Ga2Al2P3As in Cm, (010) surface, 5.9 Å film
functional: WC
computed Eg: 1.1 eV

ordered Sb2S1.5Te1.5 in Cm, two-dimensional crystal, 3 layers
functional: PBE+D3
computed Eg: 0.0 eV

BaH2 in Pnma
functional: DFT-PBE
computed Eg: 2.7 eV

MgLi2 in Cmcm, (100) facet, 7.3 Å film
functional: PBE+D3(BJ)
computed Eg: 0.0 eV

GaP, (110) facet, 5.8 Å film
functional: HSE06@PBE
computed Eg: 1.1 eV
measured: bulk GaP (zinc blende, F-43m): band gap = 2.26 eV (indirect)

Zr3Sc4O12 in R-3
functional: DFT-r2SCAN
computed Eg: 4.4 eV

Ti in P6/mmm, (0001) facet, 15.8 Å film
functional: DFT-PBE
computed Eg: 0.0 eV
measured: bulk Ti (P63/mmc): band gap = 0 eV (a metal, no gap)

Zr3TeS2 in R32
functional: DFT (LDA)
computed Eg: 0.0 eV

AlGaO3 in R3c, (11-20) facet, 9.8 Å film
functional: PBE+D3(BJ)
computed Eg: 2.3 eV
measured: AlGaO3 (alloy, R-3c): band gap = 6.45 eV (film, XPS energy-loss onset)

Zr2CSn MAX phase in P63/mmc
functional: DFT-PBE
computed Eg: 0.0 eV

alpha-quartz GeO2
functional: AM05
computed Eg: 3.1 eV
measured: band gap = 6.6 eV (hexagonal, quartz type)

TiGeSi in C2/c, (001) facet, 4.3 Å film
functional: DFT (LDA)
computed Eg: 0.0 eV

ordered In0.5Ga0.5Se in Pmn21, two-dimensional crystal, 1 layer
functional: HSE06@PBE
computed Eg: 2.5 eV

BaCoO2 in P3121
functional: DFT (LDA)
computed Eg: 0.0 eV

GeBiSbTe4 in R3m, sheet, 1 layer
functional: DFT (LDA)
computed Eg: 0.4 eV
measured: bulk GeBiSbTe4 (trigonal, R-3m): band gap = 0.2 eV

fluorite-type CuAl2, (111) facet, 6.6 Å film
functional: WC
computed Eg: 0.0 eV
measured: bulk CuAl2 (CuAl2 type, I4/mcm): band gap = 0 eV (a metal, no gap)

siderite (FeCO3)
functional: DFT-r2SCAN
computed Eg: 0.0 eV

MnEuO2 in R-3m
functional: WC
remark: not the ground state; doubtful
computed Eg: 0.0 eV

CuPt-ordered Ga2AsSb in R3m, (11-20) surface, 8.5 Å film
functional: DFT-PBE
computed Eg: 0.8 eV
measured: bulk GaAs0.5Sb0.5 (alloy, F-43m): band gap = 0.81 eV

Ni2BaAs2 in C2/m, (001) facet, 7.9 Å film
functional: DFT-PBEsol
computed Eg: 0.0 eV
measured: bulk Ni2BaAs2 (C2/m): band gap = 0 eV (a metal, no gap)

ordered Mg0.5Zn0.5S0.75Se0.25 in P3m1, (11-20) facet, 9.9 Å film
functional: r²SCANh
computed Eg: 3.6 eV

CdZnSe2 in Cm, (010) surface, 8.3 Å film
functional: DFT-PBEsol
computed Eg: 1.7 eV
measured: bulk CdZnSe2 (alloy, F-43m): band gap = 2.1 eV (experimental value quoted from Adachi's 2009 compilation)

ordered Ga0.4Al0.6As in Cm
functional: DFT-HSE06
computed Eg: 1.9 eV

Sc2InAlN4 in R-3m, (11-20) surface, 7.9 Å film
functional: PBE0
computed Eg: 2.3 eV